1. CoPt$_{4}$Be$_{3}$ [P4/mmm]: r2SCAN magnetic moment 0.32 μB per atom
2. Sn$_{2}$(PO$_{4}$)Cl [P2$_{1}$]: r²SCAN+rVV10 mean atomic volume 17.9 Å^3/atom; vs experiment: Sn2(PO4)Cl (Ama2): volume = 17.37 Å³/atom (diffraction)
3. Fe$_{2}$PdSn [P3m1]: r2SCAN (remark: the magnetic order is undecided) maximum local magnetic moment 3.08 μ_B, net magnetization 0.00 T, magnitude of the spin polarization at the Fermi level 0.00 %, E(lowest non-FM order) − E(FM) -1 meV per magnetic atom
4. Ag$_{2}$ZnI$_{4}$ (001) surface [I$\bar{4}$]: r2SCAN surface energy 0.12 J/m2
5. Cs$_{5}$AgS$_{2}$ [P2$_{1}$/c]: r2SCAN formation enthalpy -0.88 eV atom⁻¹
6. RbFeMo$_{2}$O$_{8}$ [P$\bar{3}$]: r²SCAN+U maximum local magnetic moment 4.05 μ_B, net magnetization 0.00 T, E(lowest non-FM order) − E(FM) -2 meV per magnetic atom; vs experiment: ordered moment = 3.9 μB (for Fe)
7. HTB-FeF$_{3}$ (110) surface [Cmcm]: r²SCAN+U surface energy 0.41 J/m2
8. Sr$_{3}$ScTiO$_{6}$ [R$\bar{3}$c]: r2SCAN formation enthalpy -3.28 eV atom⁻¹
9. MnPd$_{3}$Au$_{5}$ [Imm2]: r2SCAN mean atomic volume 16.3 Å^3/atom
10. ZrNbSi$_{2}$ [P$\bar{6}$m2]: r2SCAN crystal density 5.52 g cm⁻³, decomposition energy ΔE$_{d}$ (compound minus competing phases) 289 meV/atom, cohesive energy 5.94 eV atom⁻¹, density of states at the Fermi level 0.48 per eV per atom
11. Cu$_{2}$FeF$_{6}$ [C2/c]: HSE06 mean atomic volume 16.2 Å^3/atom
12. Li$_{2}$BaMn$_{4}$N$_{4}$ [I4/mmm]: r2SCAN crystal density 5.30 g cm⁻³, decomposition energy ΔE$_{d}$ (compound minus competing phases) 36 meV/atom, cohesive energy 3.99 eV atom⁻¹
13. Zn$_{3}$TeO$_{6}$ [C2/c]: r2SCAN modulus of rigidity 55 GPa, tensile modulus 145 GPa
14. AgPtAuO$_{2}$ [C2/m]: r2SCAN formation enthalpy -0.37 eV atom⁻¹
15. CuIr$_{2}$O$_{5}$ [Cmmm]: r2SCAN crystal density 9.51 g cm⁻³, decomposition energy ΔE$_{d}$ (compound minus competing phases) 70 meV/atom, cohesive energy 4.88 eV atom⁻¹, density of states at the Fermi level 0.45 per eV per atom
16. Al$_{9}$O$_{8}$ [C2/m]: the learned potential PET-MAD, at its own relaxed structure and not DFT's equilibrium volume predicted by a machine-learned interatomic potential 14.03 Å^3/atom, formation energy ΔE$_{f}$ with structures relaxed and evaluated by a machine-learned interatomic potential -2.417 eV atom⁻¹, MLIP energy above competing phases (MLIP-relaxed structures) 175 meV/atom